PET-OMAD-S (machine-learned potential) run on rutile WO2 (P42/mnm) finished: volume = 11.0 Å³ per atom; vs experiment: WO2 (P21/c): volume 11.09 Å³/atom (diffraction)
PBE run on ordered Zr0.25Hf0.5Ti0.25O2 (Pm, no. 6) finished: calculated band gap = 3.34 eV
revPBE+D3(BJ) run on ordered AlP0.2Sb0.2As0.6 (Cm, no. 8) (remark: doubtful: it includes the strain energy of another functional's geometry) finished: energy of mixing from Al5PAs4 and Al5PSb4 in the Imm2 structure = 12.32 meV/atom
PBE run on SrAl2Si2, (11-20)-cut slab, thickness t ≈ 8 Å (ordered-cell indices), Ca substitution at the outermost Sr sites finished: electron affinity = 3.56 eV